Task: estimate the PET-MAD-S 1.6 (machine-learned potential) result for YSi2 (P6/mmm) (+1.6% uniaxial strain along [0001], other dimensions held) (remark: without LO-TO splitting).
Answer: ω_max(Γ) 398 cm-1

Q: What does PBE0 give for Cu₂InAlS₄ (I4̄2m)?
A: The theoretical Eg is 2.5 eV.

Q: What does mBEEF give for Hg₄ZnS₄Se (R3m)?
A: The average volume per atom is 26 Å³/atom.

Q: What does PBEsol give for PtRh₃ (P4/mmm) (keeping the PtAu₃ lattice)?
A: The basal-plane ρλ is 4.218 10⁻¹⁶ Ω m² and the out-of-plane (c-axis) ρλ product is 5.960 10⁻¹⁶ Ω m².

Q: What does HSE06 give for Zn₂CdO₃ (Cmc2₁)?
A: The theoretical Eg is 1.9 eV.

Q: What does r2SCAN give for Cs3RbCu2P2 (Pm)?
A: The softest optical mode frequency at q = 0 (negative if unstable) is 35.58 cm-1.

Task: estimate the HSE06 result for Mg₃Hf₄Zr₂ (P1̄) (at a pressure of 1 GPa).
Answer: average volume per atom 23 Å³/atom

Task: estimate the HISS result for PdNb₂Se₆ (C2/m) (keeping the PdNb₂S₆ lattice).
Answer: DOS near EF (about ±0.2 eV) 0.116 states/eV per atom

Task: estimate the HSE06 result for BaAu2Ga2 (I4/mmm) (+0.75% uniaxial strain along [001]) (remark: without LO-TO splitting).
Answer: ω_max(Γ) 161 cm-1

Q: What does rVV10 give for HfPt₃S₈ (P3̄m1) (biaxial ε∥ = -1.5%, (0001) plane)?
A: The softest optical mode frequency at q = 0 (negative if unstable) is 21.48 cm-1.

Task: estimate the r2SCAN result for TiIn₃ (I4/mmm) (remark: without LO-TO splitting).
Answer: ω_max(Γ) 196 cm-1

Task: estimate the PBEsol result for PtCd5 (P-62m).
Answer: ΔHf -0.1 eV per atom

Q: What does LDA (VWN) give for SrCaS2 (R-3m)?
A: The hole conductivity effective mass (directional harmonic mean) is 0.487 m_e.

Task: estimate the MS-PBEl result for CaZn2 (Fd-3m).
Answer: DOS near EF (about ±0.2 eV) 0.503 states/eV per atom

Task: estimate the r2SCAN result for LaPd₂Al₃ (P6/mmm).
Answer: unit cell dimension a 5.495 Å, c-axis lattice parameter 4.258 Å, ρ 6.453 g cm⁻³ and average nearest-neighbor distance 2.741 Å
When LaPd2Al3 (P6/mmm) is measured, a = 5.508, c = 4.227 Å (diffraction).

Q: What does PBEsol give for ZnIn3AsS4 (P1)?
A: The isotropic aggregate VS is 2.022 km s⁻¹ and the Debye temperature from elastic constants is 228.5 K.